Lattice constant a: theory against experiment

EuCuSF (P4/nmm): calculated: PBEsol 3.834 Å | measured: 3.947 Å; 3.949 Å (diffraction)
Ni2Ge (P63/mmc): calculated: PBE 4.03 Å; r²SCAN 3.98 Å; PBEsol 3.974 Å | measured: 3.95 Å (NiAs type, composition may deviate from nominal); 3.96 Å (NiAs type)
BaCu (P63/mmc): calculated: PBE 4.486 Å; r²SCAN 4.461 Å | measured: 4.499 Å
GdCo5 (P6/mmm): calculated: PBEsol 4.836 Å; PBE 4.93 Å | measured: 4.96 Å; 4.974 Å; 4.98 Å (CaCu5 type); 4.979 Å (300 K)